Calculated properties

Compound  Space group  System  Theory  Remark  Result  experiment
orthorhombic YHf15N8  No. 44  -  r2SCAN  -  net magnetic moment 0.00 μB/atom  -
triclinic CaMg7Cd8Te8Se8  No. 1  -  HSEsol  -  calculated band gap 1.90 eV  -
monoclinic Sm3SiS6Cl  No. 4  -  HSE06  4f levels left out  calculated least direct gap 2.72 eV; calculated band gap with spin-orbit coupling 2.66 eV  -
monoclinic Hg12Cd11VO24  No. 12  (10-1) slab  r2SCAN  -  surface energy 0.76 J/m2  -
monoclinic Ag2Al2Te3Se  No. 5  -  r2SCAN  -  electronic permittivity by r2SCAN 7.27  -
Pd2TiIn  Fm-3m  -  r2SCAN+rVV10  -  elongation of the equilibrium shape 1; flatness of the equilibrium shape 1; mean surface energy of the equilibrium shape 1.749 J/m²; formation energy of a 5 nm particle -0.406 eV per atom; sphericity of the equilibrium shape 0.95  -
Co14Pt  P42/mnm  (210) surface  r2SCAN  -  surface energy 2.24 J/m2  -
V3MoO6  R3  -  r2SCAN+U+rVV10  -  formation energy -2.37 eV/atom  -
tetragonal MgGa2SiN4  No. 121  -  r2SCAN+rVV10  -  volume 10.9 Å³/atom  -
thiospinel CuCr2S4  -  -  r2SCAN  -  formation energy -0.89 eV/atom  -
zinc blende ZnO  -  -  HSE06+D3  -  calculated least direct gap 2.43 eV; density 5.79 g/cm³  band gap = 3.27 eV (zinc blende); ZnO (zincite, P63mc): density = 5.6 g/cm³ (synthetic)
triclinic Hf8Zr7TaO32  No. 1  -  r2SCAN  -  formation energy -3.68 eV/atom  -
orthorhombic Hg2CdTe2Se  No. 36  neutral vacant selenium site  r2SCAN+rVV10  -  change of the net moment by a vacancy 0.00 μB  -
orthorhombic BiMg2VO6  No. 63  -  r2SCANh  -  formation energy -2.48 eV/atom  -
tetragonal In2GeTe4  No. 82  -  HSE06 with spin-orbit coupling where it matters, averaged at 300 K, over all directions  -  mean hole mass in HSE06 0.92 mₑ  -
monoclinic HgGeSe  No. 11  (10-1) slab  r2SCAN+rVV10  -  surface energy 0.38 J/m2  -
tetragonal CaB2C2  No. 140  (001) slab  r2SCAN  -  work function 1.30 eV  -
monoclinic Er2OS2  No. 14  -  HSE06  -  density 7.40 g/cm³; energy above competing phases 19 meV/atom  -
hexagonal Hf2S  No. 194  (10-10) slab  r2SCAN  -  surface energy 1.84 J/m2  -
monoclinic SrLaZnRuO6  No. 4  -  r2SCAN  -  volume 12.4 Å³/atom  -
MgCdSeS  Pca21  ion: Mn2+, site: Cd  a hybrid's calculation of manganese's light (HSE06 ΔSCF on r2SCAN+U's structure, scaled to measurement)  -  energy of Mn²⁺'s emission 2.205 eV  -
tetragonal Zr3SnO8  No. 121  -  r2SCAN  -  calculated band gap 4.44 eV  -
double perovskite Ba2InNbO6  -  -  G0W0@r2SCAN (with r2SCAN's spin-orbit coupling added)  -  calculated excess of the least direct gap over the band gap by G0W0 with spin-orbit coupling 0.06 eV  -
monoclinic Zr32GeTe31  No. 8  -  r2SCAN  -  volume 24.7 Å³/atom  -